1. ZrOS (zirconium oxide sulfide) [P-4m2]: HSE06@PBE calculated band gap 2.86 eV
2. K2NiTe2O6 [R-3m]: PBE+U largest spin moment on one atom 1.800 μB
3. TaMoCo6 [P4/mmm], +1.5% biaxial strain in the (001) plane: PBE (remark: doubtful) magnetic moment 0.22 μB per atom
4. α-Ti [P63/mmc]: PBEsol (remark: without LO-TO splitting) highest zone-center phonon 192 cm⁻¹
5. Ru2IrNiSi8 [P2/m], +1% biaxial strain in the (001) plane: r²SCAN volume 14.6 Å³ per atom
6. Zn2SeS [P-4m2], +2% biaxial strain in the (001) plane, other dimensions held: PBE (remark: without LO-TO splitting) highest zone-center phonon 267 cm⁻¹
7. ZrMoN2 [P-3m1]: r2SCAN+rVV10 formation energy -1.06 eV per atom
8. LaPt3Ga2 [P6/mmm], +1% biaxial strain in the (0001) plane: WC density of states within about 0.2 eV of the Fermi level 0.358 states/eV per atom, energy relative to the unstrained cell 2.968 meV/atom, mean in-plane stress, positive in tension 2.676 GPa
9. Pt (platinum) [Fm-3m], at 6 GPa: revPBE calculated band gap 0.00 eV; vs measured: Pt (Fm-3m) at ambient pressure: band gap = 0 eV (a metal, no gap)
10. Ta2GeSn [P3m1]: PBE formation energy 0.62 eV per atom
11. Sb4Se3Te3 [Pmn21], +0.5% biaxial strain in the (010) plane: PET-MAD-S 1.6+D3(BJ) (machine-learned potential) energy relative to the unstrained cell 0.204 meV/atom, mean in-plane stress, positive in tension 0.231 GPa
12. LiGaO2 (lithium gallium oxide) [Pna2_1]: PBEsol volume 10.9 Å³ per atom; vs measured: volume = 10.75 Å³/atom (diffraction)
13. Fe2Pt3 [R-3m], -1% biaxial strain in the (0001) plane: EAM (force field) volume 13.4 Å³ per atom
14. CoNi4Si10 [R-3m]: GFN1-xTB (tight binding) lowest optical phonon at the zone centre (negative if imaginary) -29.45 cm⁻¹
15. RbLaSn2O6 [I-42m]: LDA electron effective mass 0.33 electron masses
16. W3MoO12 [I4mm]: RPBE volume 15.0 Å³ per atom
17. Cu2InGaO4 [P-3m1], at 3 GPa: PBEsol (remark: without LO-TO splitting) highest zone-center phonon 743 cm⁻¹
18. Sr3Fe4Ni2Ge6 [Immm]: PBE formation energy -0.35 eV per atom
19. SiSn [P6_3mc]: LDA shear modulus (Hill average) 38.48 GPa, Young's modulus (Hill average) 96.21 GPa, Poisson's ratio (Hill average) 0.250, Vickers hardness (empirical estimate) 5.811 GPa, longitudinal speed of sound in a polycrystal 5.026 km/s, transverse speed of sound in a polycrystal 2.901 km/s
20. InSnO3Br [Pmmm], +1.6% biaxial strain in the (001) plane: PBEsol volume 16.3 Å³ per atom
21. GeSi2O6 [C222], +2% uniaxial strain along [001]: PBEsol volume 14.7 Å³ per atom
22. Cd3HgZnSe5 [Cc]: Stillinger-Weber (force field) volume 26.7 Å³ per atom
23. Ge2SnC3 [P3m1]: LDA density of states within about 0.2 eV of the Fermi level 0.192 states/eV per atom
24. AgInTe2 (silver indium ditelluride) [R3m]: PET-MAD-S 1.6 (machine-learned potential) shear modulus (Hill average) 8.97 GPa, Young's modulus (Hill average) 24.91 GPa, elastic constant C11 59.49 GPa, elastic constant C12 35.06 GPa, elastic constant C13 23.73 GPa, elastic constant C33 52.45 GPa